Calculated properties

At the PBEsol level, H3MgNi (Pm-3m) shows a total magnetic moment per atom of 0.00 Bohr magnetons per atom.
According to HSE06, AlSb has a calculated smallest direct band-gap energy Eg,dir of 2.25 eV, a calculated band-gap energy (incl. SOC) of 1.55 eV, a theoretical density of 4.20 g cm⁻³ and an E_compound − E_competing phases of -289 meV atom⁻¹. In experiments on it, the smallest direct gap is 2.22 eV (300 K, optical), the band gap is 1.68 eV (27 K) and the density is 4.26 g/cm³ (cubic, 298 K).
At the r2SCAN level, Al5As4IrTe2 (P42/mmc) shows an average volume per atom of 24.3 Å^3/atom.
According to r2SCAN, CoIr2MgSb3TaV (Pna21) has a largest local moment of 2.29 μB, a saturation magnetization of 0.00 T, a magnitude of the spin polarization at the Fermi level of 0.00 % and an energy change from FM to the most stable non-FM ordering of -84 meV per magnetic atom.
According to r2SCAN+rVV10, GeLi5MgPd3Sb2 (Imm2) has a lowest of the three principal plasma energies of 4.66 eV, an intermediate-to-maximum principal plasma frequency ratio of 0.98, a solar absorption efficiency of a flat surface of 39 %, a T_vis (daylight, 10 nm thick film) of 82 %, a −Re(ε)/Im(ε) at a wavelength of 633 nm of 1.26 and a spectral reflectance at 633 nm of 54 %.
According to r2SCAN, a (1 1 0) slab of CoGeNiSbZr2 (I212121) (spin polarisation off) (remark: may be polar) has an E_surf of 1.98 J m⁻².
According to r2SCAN+rVV10, PdS2 (C2/c) has a shear modulus μ of 40 GPa and a Young's modulus (Y) of 99 GPa.
At the r2SCAN level, Al2As4SnZn (I-4) shows a total magnetic moment per atom of 0.00 Bohr magnetons per atom.
At the r2SCAN level, a (0 0 1) slab of BaRu2Sb2 (I4/mmm) shows an E_surf of 0.59 J m⁻².
At the r2SCAN level, AgAlP4Si2 (Pmn21) (carriers: holes, per-atom: 0.1) shows a r2SCAN-calculated critical temperature for superconductivity at a hole doping level of 0.1 per atom of 0.0 K, a superconducting critical temperature Tc at a hole doping of 0.1 per atom (anisotropic theory, r2SCAN) of 0.0 K, an e-ph coupling parameter for 0.1 doped holes per atom using the r²SCAN functional of 0.28 and a logarithmic average phonon frequency ω_log at 0.1 holes per atom in r2SCAN of 13.5 meV.
At the r2SCAN, at 300 K with vibrations level, LiNi3 (Imm2) shows a mean atomic volume at room temperature (r²SCAN, lattice vibrations included) of 10.70 Å^3/atom.
At the r2SCAN, for the best-conducting or the mean polarisation level, B2 MoW (remark: above a zero of ε1 at 1.66 eV that is too damped to count) shows a lowest plasmon energy (best-conducting or mean polarization) of 12.44 eV.
According to r2SCAN, a (1 1 2) slab of KLaO8W2 (I-4) has an E_surf of 0.53 J m⁻².
At the r2SCAN level, Sc2Nb3Cu (P4/mmm) shows a formation energy from the elements of 0.00 eV atom⁻¹.
According to r2SCAN, a (0 4 1) slab of Cu2FeGdNi2 (Cmmm) has an electron work function of 3.85 eV.
According to HSE06, GaLaN2 (I-42d) has a calculated smallest direct band-gap energy Eg,dir of 3.20 eV.
At the r2SCAN level, Cs2GaP (I-4) shows a total magnetic moment per atom of 0.12 Bohr magnetons per atom.
According to r2SCAN, AlLi2S4Y (I-42m) has a theoretical density of 2.86 g cm⁻³ and a cohesive energy of the solid of 4.51 eV atom⁻¹.
According to r2SCAN+DMFT at 600 K with a fixed double counting, La2Fe2Si2N (C2/m) (remark: with mostly assumed scattering) has an electronic contribution to the thermal conductivity of the paramagnetic phase at 600 K (DMFT) of 10.7 W/m-K.
At the r2SCAN level, a (1 0 1) slab of Al4CuLu (I4/mmm) shows an E_surf of 1.42 J m⁻².
According to r2SCAN, BiHfLa2O4 (P4/mmm) has a shear modulus μ of 48 GPa and a Young's modulus (Y) of 125 GPa.
According to r2SCAN, a (10-11) slab of HfLu3Pt4Sn4 (P-62m) has an E_surf of 1.43 J m⁻².
According to r2SCAN, CSc2Tl (R-3m) has a formation energy from the elements of -0.64 eV atom⁻¹.
According to r2SCAN+rVV10, Cs3S2TaTe2 (Pnma) has an average volume per atom of 41.8 Å^3/atom.